Crystal & Space group & Case & measured & Theory & Result \\
\hline
tetragonal Fe1 Ga1 Y1 & P4/nmm & biaxially strained by -2% in the (110) plane & - & DFT (r2SCAN) & unit-cell parameter a 4.227 angstrom; c 6.125 angstrom; ρ 6.510 g/cm^3; avg. NN distance r$_{NN}$ 2.544 angstrom; d$_{min}$(Ga–first shell) 2.413 angstrom; longest center-to-vertex distance in the Ga coordination polyhedron 2.413 angstrom \\
RhPd8 & I4/mmm & +0.75% biaxial strain in the (001) plane & - & DFT (r2SCAN) & unit-cell parameter a 8.340 angstrom; c 3.856 angstrom; ρ 11.82 g/cm^3; avg. NN distance r$_{NN}$ 2.744 angstrom; d$_{min}$(Pd–first shell) 2.742 angstrom; longest center-to-vertex distance in the Pd coordination polyhedron 2.806 angstrom \\
orthorhombic Co10 Fe1 Ni1 & Pmm2 & at a pressure of 20 GPa & - & DFT (PBEsol) & unit-cell parameter a 2.398 angstrom; b-axis lattice constant 11.68 angstrom; c 4.159 angstrom; ρ 10.03 g/cm^3; avg. NN distance r$_{NN}$ 2.381 angstrom; d$_{min}$(Co–first shell) 2.373 angstrom \\
orthorhombic Ca1 Cu1 S3 Sc1 & Cmcm & - & - & DFT (r2SCAN) & unit-cell parameter a 3.747 angstrom; b-axis lattice constant 12.49 angstrom; c 9.750 angstrom; ρ 3.564 g/cm^3; avg. NN distance r$_{NN}$ 2.431 angstrom \\
trigonal As6 Cu6 Hf2 Ta1 & P-31m & biaxially strained by -1.5% in the (11-20) plane & - & DFT (r2SCAN) & unit-cell parameter a 6.678 angstrom; c 6.283 angstrom; ρ 9.227 g/cm^3; avg. NN distance r$_{NN}$ 2.441 angstrom; d$_{min}$(As–first shell) 2.374 angstrom; longest center-to-vertex distance in the As coordination polyhedron 2.734 angstrom \\
tetragonal Cr1 Pt6 Sb1 & P4/mmm & - & - & DFT (PBEsol) & unit-cell parameter a 3.937 angstrom; c 7.963 angstrom; ρ 18.09 g/cm^3; avg. NN distance r$_{NN}$ 2.749 angstrom \\
rhombohedral Ba1 Cd2 Ge2 Li2 & R-3m & - & a = 4.593, c = 26.119 Å (single crystal, 200 K, single-crystal X-ray diffraction) & DFT (PBEsol) & unit-cell parameter a 4.551 angstrom; c 25.81 angstrom; ρ 5.608 g/cm^3; avg. NN distance r$_{NN}$ 2.804 angstrom; d$_{min}$(Cd–first shell) 2.688 angstrom; longest center-to-vertex distance in the Cd coordination polyhedron 2.799 angstrom \\
tetragonal Ge2 Pb3 Sn1 & I-4m2 & biaxially strained by -0.75% in the (001) plane & - & DFT (r2SCAN) & unit-cell parameter a 4.491 angstrom; c 20.10 angstrom; ρ 7.256 g/cm^3; avg. NN distance r$_{NN}$ 2.762 angstrom; d$_{min}$(Ge–first shell) 2.700 angstrom; longest center-to-vertex distance in the Ge coordination polyhedron 2.754 angstrom \\
orthorhombic Ni1 O2 Sb1 & C222$_1$ & without spin polarization & - & DFT (r2SCAN) & unit-cell parameter a 5.168 angstrom; b-axis lattice constant 8.362 angstrom; c 4.911 angstrom; ρ 6.649 g/cm^3; avg. NN distance r$_{NN}$ 1.992 angstrom \\
orthorhombic Ag1 Cu2 Ga1 Te4 & Fmm2 & - & - & DFT (r2SCAN) & unit-cell parameter a 8.625 angstrom; b-axis lattice constant 8.630 angstrom; c 11.84 angstrom; ρ 6.145 g/cm^3; avg. NN distance r$_{NN}$ 2.585 angstrom \\
tetragonal Hg1 Se1 Te1 Zn1 & P-4m2 & - & - & DFT (r2SCAN) & unit-cell parameter a 4.332 angstrom; c 12.30 angstrom; ρ 6.799 g/cm^3; avg. NN distance r$_{NN}$ 2.601 angstrom \\
monoclinic Ca1 Ge4 O9 & C2 & - & Ca1 Ge4 O9 (hexagonal): density = 4.61 g/cm³ & DFT (r2SCAN) & unit-cell parameter a 7.218 angstrom; b-axis lattice constant 11.12 angstrom; c 4.727 angstrom; ρ 4.626 g/cm^3; avg. NN distance r$_{NN}$ 1.807 angstrom; ∠(a, c) of the conventional cell 116.1 deg \\
double perovskite Ba2MgUO6 & - & biaxial ε∥ = +3%, (111) plane & unstrained Ba2MgUO6 (Fm-3m): a = 8.379 Å & DFT (r2SCAN) & unit-cell parameter a 8.510 angstrom; ρ 6.832 g/cm^3; avg. NN distance r$_{NN}$ 2.272 angstrom; d$_{min}$(Ba–first shell) 2.943 angstrom; longest center-to-vertex distance in the Ba coordination polyhedron 3.056 angstrom; (111) out-of-plane strain -1.818 % \\
monoclinic Mg1 Mn1 O2 & P2$_1$/m & - & - & DFT (r2SCAN) & unit-cell parameter a 7.429 angstrom; b-axis lattice constant 3.053 angstrom; c 7.518 angstrom; ρ 4.598 g/cm^3; avg. NN distance r$_{NN}$ 2.121 angstrom; ∠(a, c) of the conventional cell 109.5 deg \\
rhombohedral Al4 In1 N2 P3 & R3m & - & - & hybrid DFT (HSE06) & unit-cell parameter a 3.643 angstrom; c 44.84 angstrom; ρ 3.322 g/cm^3; avg. NN distance r$_{NN}$ 2.107 angstrom; d$_{min}$(P–first shell) 2.292 angstrom; longest center-to-vertex distance in the P coordination polyhedron 2.531 angstrom \\
In2Ga5As5Sb2 & R3m & - & - & DFT (r2SCAN) & unit-cell parameter a 4.196 angstrom; c 72.00 angstrom; ρ 5.430 g/cm^3; avg. NN distance r$_{NN}$ 2.514 angstrom; d$_{min}$(Ga–first shell) 2.450 angstrom; longest center-to-vertex distance in the Ga coordination polyhedron 2.640 angstrom \\